DFT results

| crystal | symmetry | system | measured | theory | result |
|---|---|---|---|---|---|
| monoclinic Mg$_{11}$RuW$_{12}$O$_{48}$ | P2 | - | - | r²SCANh | cell volume per atom 10.9 Å3/atom |
| monoclinic ordered ZrSe$_{1.5}$S$_{1.5}$ | P2$_{1}$/m | - | - | hybrid DFT (HSE06) | calculated minimum direct band gap 1.10 eV; calculated band gap including spin-orbit coupling 0.93 eV |
| γ-gallium selenide | R3m | - | GaSe (hexagonal, layered): density 5.03 g/cm³ | r²SCAN+rVV10 | ρ$_{calc}$ 5.02 g/cm³; formation energy with respect to competing phases -91 meV/atom; cohesive energy of the solid 3.53 eV/atom |
| MnSi62S | R3m | - | - | DFT (r2SCAN) | heat of formation 0.02 eV/atom |
| cubic TaRu$_{3}$ | Pm$\bar{3}$m | - | - | DFT-PBEsol | modulus of rigidity 146 GPa; Young's modulus 378 GPa |
| tetragonal Cs$_{2}$LiAgTe$_{2}$ | P$\bar{4}$m2 | - | - | HSE06+D3 | calculated minimum direct band gap 2.22 eV; calculated band gap including spin-orbit coupling 1.86 eV; ρ$_{calc}$ 5.42 g/cm³; formation energy with respect to competing phases -1 meV/atom |
| tetragonal Li$_{2}$ZnSiTe$_{4}$ | I$\bar{4}$ | - | - | hybrid DFT (HSE06) | magnetic moment 0.00 μ_B/atom |
| LiIr3Ge2 | Pnma | (101) surface | - | DFT (r2SCAN) | work function 4.06 eV |
| orthorhombic KSnOF$_{3}$ | Pnma | - | - | derived from HSE06, and from the study of self-trapping (r²SCAN, with the carrier's self-interaction removed), with any spin-orbit correction | calculated energy gap, corrected for any spin-orbit coupling, minus the depth of the self-trapped hole (STH) state measured from the VBM 1.56 eV |
| garnet-type Ca$_{3}$In$_{2}$Si$_{3}$O$_{12}$ | - | point defect H$_{i}$ | - | DFT (r2SCAN) | H binding energy (one added atom) -2.62 eV; change in cell volume induced by one extra hydrogen atom 11.7 Å^3; net cell magnetic moment change ΔM for one added H atom 1 μ_B |
| monoclinic RbY$_{4}$TaO$_{9}$ | P2$_{1}$/m | face: (1 2 2) | - | r²SCAN+rVV10 | area fraction of {122} facets in the Wulff shape 44 % |
| monoclinic Mg$_{13}$Cu$_{15}$Be$_{5}$ | Cm | - | - | DFT (r2SCAN) | cell volume per atom 14.2 Å3/atom |
| C | Fd-3m | - | bulk modulus 443 GPa (diamond) | DFT (r2SCAN) | compression modulus 451 GPa |
| triclinic V$_{19}$S$_{36}$ | P1 | - | - | DFT (r2SCAN) | magnetic moment 0.42 μ_B/atom |
| LaYI3Br3 | R3 | - | - | r²SCAN+U, at the ground state's structure | estimated E$_{C}$ − E_5d(Ce³⁺) 0.76 eV |
| TaWB2 | P21/m | - | - | DFT (r2SCAN) | heat of formation -0.64 eV/atom |